Compound, Space group, System, Method, Remark, Result, measured
SrZn2, P63/mmc, "Al substituting for Zn (6-fold site), 1 in 24", DFT (PBEsol), -, energy of substitution -0.24 eV, -
intermetallic YPdAl5, P4/mmm, "neutral V_Pd, periodic cell with 28 atoms", r2SCAN meta-GGA, -, electronic density of states near the Fermi level (within about 0.4 eV) 0.294 states/eV per atom, -
GaVCGe, -, sheet, r2SCAN meta-GGA, -, electronic density of states near the Fermi level (within about 0.4 eV) 0.535 states/eV per atom, -
Sr2OI2, Ibam, "Te_I, substitution level 1/12", DFT (PBEsol), -, total magnetization of the cell 1 Bohr magnetons; highest spin magnetic moment among all atomic sites 0.521 Bohr magnetons, -
(1 1 0)-oriented intermetallic NbCo2Al3 surface, P4/mmm, thickness t = 4.0 Å, r2SCAN meta-GGA, -, electronic density of states near the Fermi level (within about 0.2 eV) 0.695 states/eV per atom, -
In2Al5As5Sb2, Cm, "Pb substituting for In (site 2 of 2), 1 in 6", r2SCAN meta-GGA, doubtful, total magnetization of the cell 0.333 Bohr magnetons; highest spin magnetic moment among all atomic sites 0.050 Bohr magnetons, -
CoPt3, -, "(111) film, about 11 Å thick", PBEsol+SOC, -, electronic density of states near the Fermi level (within about 0.2 eV) 1.427 states/eV per atom; highest spin magnetic moment among all atomic sites 1.969 Bohr magnetons; maximum magnitude of the site-projected orbital moment 0.076 Bohr magnetons, -
gold aluminum sulfide AuAlS2, P2/c, "(0 1 0) slab, thickness t = 14.1 Å", PET-MAD-S 1.6 (machine-learned potential), -, surface energy per unit area 0.28 J/m2, -
(1 0 0)-oriented intermetallic HfTi2Ga2 surface, P4/mbm, thickness t = 14.4 Å, WC, -, electron work function 3.97 eV, -
(11-20)-oriented Mn4AlC2As surface, P-6m2, thickness t = 7.3 Å, DFT-LDA, -, electron work function 4.29 eV, -
Cs2SnCl4Br2, I4/mmm, -, DFT (PBEsol), without LO-TO splitting, top zone-centre optical mode 285 cm^-1, -
WMoO6, Pm, -, r2SCAN+rVV10, -, lattice parameter along the a axis 3.833 Å; cell parameter along the b axis 3.721 Å; lattice parameter c 7.076 Å, -
copper hafnium sulfide Cu2HfS3, P2_1/m, -, PET-MAD-S 1.6+D3(BJ) (machine-learned potential), -, average volume per atom 18.5 A^3/atom, -
intermetallic MgZn2, C2/c, -, DFT (PBEsol), -, average volume per atom 16.1 A^3/atom, MgZn2 (P63/mmc): volume = 16.23 Å³/atom (diffraction)
ordered In0.75Ga0.25As, P-4m2, "Zn_In (site 3 of 3), substitution level 1/12", HSE06 hybrid DFT, doubtful, total magnetization of the cell 0.000 Bohr magnetons; highest spin magnetic moment among all atomic sites 0.000 Bohr magnetons, -
intermetallic Li6La2Ag7Au, Pm, -, r2SCAN meta-GGA, doubtful: it includes the strain energy of another functional's geometry, ΔH_mix relative to Li3LaAg4 (R-3m) and Li3LaAu4 (R-3m) -13.06 meV per atom, -